First-principles data

r²SCAN+rVV10 gives Li2BiO2(IO3) (space group Pnnm) a net magnetic moment of 0.00 μB/atom.
DD-r²SCANH with spin-orbit coupling gives Ag2HgZnCl4 (space group I-42m) an excess of the least direct gap over the band gap by DD-r2SCANH of 1.00 eV.
r2SCAN gives Nd4CuMn3P3O4Te (space group P4/nmm) a formation energy of -2.11 eV/atom.
r²SCAN+U gives DyNiPtO4 (space group P-1) a formation energy of -2.00 eV/atom.
r²SCAN+U predicts that Ni3NbO6 (space group P-3m1) has a formation energy of -1.50 eV/atom.
r²SCAN+U+rVV10 predicts that Ni2PdSnO5 (space group C2/c) has a density of 7.20 g/cm³, an energy above competing phases of 97 meV/atom and a states at Fermi level of 0.18 per eV per atom.
r2SCAN gives La3Zr5Ta2 (space group Pmc21) a volume of 27.1 Å³/atom.
r²SCAN+rVV10 gives Zn3ZrS5 (space group P3m1) a formation energy of -1.23 eV/atom.
r2SCAN gives Ag5PO4 (space group Pmn2_1) a net magnetic moment of 0.00 μB/atom.
r2SCAN predicts that La2GdO4 (space group P-3m1) has a gain of a spin spiral over the lowest collinear order of 0.0 meV per magnetic atom, a twist of the spin spiral of 0 ° per nm, an angle from collinear of the spiral's nearest spins that turn of 0.00 ° and a share of a twist's cost that competing couplings take away of 30 %.
LDA predicts that ThPH (space group P63/mmc) (type: half-Heusler) has a relative energy of the half-Heusler form of 188 meV per atom.
r²SCAN+U gives NaFeGa4O8 (space group P2/m) a volume of 10.6 Å³/atom.
r²SCAN+U predicts that Gd3TiO6 (space group R-3) has a density of 7.10 g/cm³ and an energy above competing phases of 21 meV/atom.
r2SCAN gives Cr7N (space group P-1) (no spin) a density of 7.29 g/cm³, a cohesive energy of 3.50 eV/atom and a states at Fermi level of 0.795 per eV per atom.
r²SCAN+U predicts that KSr2Ni2O6 (space group C2/c) has a net magnetic moment of 0.00 μB/atom.
r²SCAN+U predicts that Co2GaF7 (space group P-1) has a volume of 11.6 Å³/atom.
r²SCAN+rVV10 gives the (11-20) surface of FrHgSb (space group P63/mmc) a surface energy of 0.34 J/m2.
r²SCAN+rVV10 predicts that HgGeMoBr6 (space group P4/nmm) has a density of 4.73 g/cm³, an energy above competing phases of 268 meV/atom, a cohesive energy of 2.57 eV/atom and a states at Fermi level of 0.18 per eV per atom.
r2SCAN predicts that MnFeSi5 (space group P2_1/m) has a volume of 13.1 Å³/atom.
PBEsol predicts that Li2NiSi2 (space group P-3m1) has a bulk modulus of 69 GPa.
In experiments on Y2Cu2O5 (Pna21), the volume is 13.14 Å³/atom (diffraction). r²SCAN+U predicts that Y2Cu2O5 (space group Pmmn) has a volume of 13.9 Å³/atom.
r²SCAN+rVV10 gives CuMgNiCoSe4 (space group P6_3/mmc) a density of 6.22 g/cm³, an energy above competing phases of 95 meV/atom, a cohesive energy of 3.86 eV/atom and a states at Fermi level of 0.30 per eV per atom.
r2SCAN gives KTa10W40Te10 (space group I4/m) a net magnetic moment of 0.00 μB/atom.
r²SCAN+rVV10 gives HfNi4As4 (space group Pm) a cohesive energy of 4.75 eV/atom and a states at Fermi level of 0.496 per eV per atom.